Calculated properties

| Formula | Space group | System | Method | Remark | Result | expt. |
|---|---|---|---|---|---|---|
| CaAl2Sb2 | R-3m | - | PET-OMAD-S (machine-learned potential) | - | Voigt–Reuss–Hill shear modulus 28.75 GPa; Hill-averaged Young's modulus 71.85 GPa; elastic stiffness constant C11 96.23 GPa; elastic stiffness constant C12 24.51 GPa; elastic stiffness constant C13 29.72 GPa; elastic stiffness constant C33 72.60 GPa | - |
| C5Cl3MnO5Sn | No. 14 | under biaxial strain of +2% in the (001) plane | HSE06 | - | conduction-band effective mass 1.78 m_0 | - |
| Sr3Ga3Si2SbO14 | No. 150 | at the lattice parameters of Ba3Ga3Si2SbO14 | r2SCAN | - | mean nearest-neighbour (NN) spacing 1.866 angstrom; avg. NN distance at the Sr site (8 neighbors) 2.764 angstrom | - |
| FePt3 | No. 139 | under biaxial strain of +1.5% in the (001) plane | EAM (force field) | - | strain energy Es 4.292 meV per atom; average in-plane stress (σxx + σyy)/2 (tensile > 0) 3.202 GPa | - |
| CdZn2STe2 | No. 21 | under biaxial strain of -1% in the (001) plane | MACE-MPA-0 (machine-learned potential) | - | atomic volume 25.0 Å^3/atom | - |
| HfCoSi | No. 62 | under biaxial strain of +2.4% in the (001) plane | BLYP | - | electronic DOS in a window of about ±0.4 eV centered on the Fermi energy 0.694 states/eV per atom | - |
| Ba2TeSe2 | No. 139 | - | PBE0 | - | calculated Eg (direct) 3.099 eV; median energy of optical transitions 5.712 eV | - |
| BiNbO4 | No. 36 | - | r2SCAN | - | hole conductivity effective mass (directional harmonic mean) 1.475 m_0 | - |
| MoRu5CoAl5 | I-4m2 | - | rev-vdW-DF2 | doubtful: it includes the strain energy of another functional's geometry | formation enthalpy -0.56 eV per atom | - |
| Ba3Ni2O5 | No. 71 | - | r2SCAN | - | density 6.394 g/cm3; mean nearest-neighbour (NN) spacing 2.148 angstrom; lattice parameter a 3.879 angstrom; b lattice parameter 3.955 angstrom; unit-cell parameter c 20.63 angstrom; avg. NN distance at the Ni site (4 neighbors) 1.937 angstrom | - |
| HgI | No. 139 | P = 2 GPa | r²SCAN+D3(BJ) | doubtful | conduction-band effective mass 0.18 m_0 | - |
| TaNbGe | P-62m | - | LDA | doubtful: it includes the strain energy of another functional's geometry | formation enthalpy -0.31 eV per atom | - |
| GaN | No. 194 | - | GW (G₀W₀@PBE) | - | calculated band gap Eg 2.49 eV | GaN (hexagonal): band gap = 3.4 eV (298 K, direct, approximate) |
| Mg2NiSe4 | Imma | - | PET-OMAD-S (machine-learned potential) | - | compression modulus 58 GPa | - |
| RuNi3Cu4 | No. 35 | +3.38% [010]/[100] shear strain | PBEsol | - | net spin moment 0.13 μ_B/atom | - |
| TiAu4 | I4/m | +1.5% uniaxial strain along [100] | HISS | - | calculated band gap Eg 0.00 eV | - |
| LaFCl2 | No. 160 | uniaxially strained by +1% along [1-100] | LDA | - | hole conductivity effective mass (directional harmonic mean) 1.241 m_0 | - |
| Hf2Ti2Al3 | No. 191 | uniaxially strained by +1.5% along [1-100] | PBEsol | - | atomic volume 17.4 Å^3/atom | - |
| Ar | No. 194 | P = 8 GPa | HSE06+D3 | - | calculated band gap Eg 11.28 eV | Ar (solid) at ambient pressure: band gap = 14.2 eV (direct) |
| FePd3Ag | Cmcm | - | HSE06 | - | calculated band gap Eg 0.00 eV | - |
| eta-AuSn4 | No. 68 | under biaxial strain of +1% in the (001) plane | r2SCAN | - | atomic volume 25.8 Å^3/atom | unstrained AuSn4 (Aea2): volume = 24.84 Å³/atom (diffraction) |
| MAX-phase Ti2AlN | - | uniaxially strained by -0.8% along [0001] | r2SCAN | - | lattice parameter a 2.986 angstrom; unit-cell parameter c 13.50 angstrom; density 4.353 g/cm3; mean nearest-neighbour (NN) spacing 2.261 angstrom; minimum distance from Ti to its nearest neighbors 2.080 angstrom; maximum first-shell Ti–neighbour separation r_max 2.080 angstrom | unstrained Ti2AlN (P63/mmc): a = 2.999, c = 13.65 Å, density = 4.31 g/cm³ (ceramic) |
| K2PdHg2Cl8 | No. 12 | under biaxial strain of -1.5% in the (100) plane | r2SCAN | - | calculated band gap Eg 1.86 eV | - |
| zincblende GaSb | No. 216 | - | PBEsol | doubtful: differences from other cells or methods may come from unequal k-meshes, smearings or other settings; without LO-TO splitting | ω_max(Γ) 220 cm⁻¹ | highest zone-centre phonon = 226 cm⁻¹ (by Raman scattering, on a bulk sample) |
| MoSbF6 | No. 148 | - | r2SCAN | - | lattice parameter a 5.297 angstrom; unit-cell parameter c 15.26 angstrom; density 4.456 g/cm3; mean nearest-neighbour (NN) spacing 2.078 angstrom | - |
| Ir2Co2PdAl5 | C2/m | - | optB88-vdW | - | electronic DOS in a window of about ±0.2 eV centered on the Fermi energy 0.483 states/eV per atom; degree of spin polarisation around EF -0.31 %; largest on-site spin moment 0.393 μB | - |
| ZrPtS4 | No. 10 | - | TPSSh | - | calculated band gap Eg 1.29 eV | - |
| CsB3S5 | P1 | -3% uniaxial strain along [100] | r2SCAN | - | calculated Eg (direct) 2.787 eV | - |
| Sc9Al3SO2 | No. 164 | - | SevenNet-l3i5 (machine-learned potential) | without LO-TO splitting | ω_max(Γ) 517 cm⁻¹ | - |
| PbSrTi2O6 | No. 123 | - | PET-OMat-S (machine-learned potential) | - | atomic volume 12.4 Å^3/atom | - |
| BeHg2SSe2 | No. 44 | - | PET-OMAD-S (machine-learned potential) | - | lowest zone-center optical phonon frequency (negative if imaginary) 26.25 cm⁻¹ | - |
| C4H9NO4Se | No. 7 | P = 4.5 GPa | r²SCAN+D3(BJ) | - | lattice parameter a 6.361 angstrom; b lattice parameter 4.619 angstrom; unit-cell parameter c 11.72 angstrom; density 2.295 g/cm3; mean nearest-neighbour (NN) spacing 1.151 angstrom; minimum distance from Se to its nearest neighbors 1.924 angstrom | - |